{"compound": "BeCa₂O₃", "space_group": "Imm2, No. 44", "method": "r2SCAN+D3(BJ)-ATM", "volume [A^3/atom]": 11.4}
{"compound": "Ga3AlN3As", "space_group": "P3m1", "method": "r²SCAN", "volume [A^3/atom]": 13.5}
{"compound": "ordered Si₀.₅Ge₀.₅O₂", "space_group": "I4̄, No. 82", "method": "PET-OMAD-S+D3(BJ) (machine-learned potential)", "volume [A^3/atom]": 14.8}
{"compound": "AlSn2GeC3N", "space_group": "Pm", "method": "DFT-LDA", "volume [A^3/atom]": 13.3}
{"compound": "Ti3WZn2", "space_group": "P4/mmm", "method": "r²SCAN", "volume [A^3/atom]": 15.6}
{"compound": "BaLaPd₂Sb₂", "space_group": "P3̄m1, No. 164", "method": "GGA-PBEsol", "volume [A^3/atom]": 26.9}
{"compound": "SrZnO2", "space_group": "R-3m", "observed": "SrZnO2 (Pnma): volume = 13.90 Å³/atom (diffraction)", "method": "r²SCAN", "volume [A^3/atom]": 18.8}
{"compound": "TaRhCoZn", "space_group": "I4̄m2, No. 119", "system": "at 20 GPa", "method": "GGA-PBEsol", "volume [A^3/atom]": 12.5}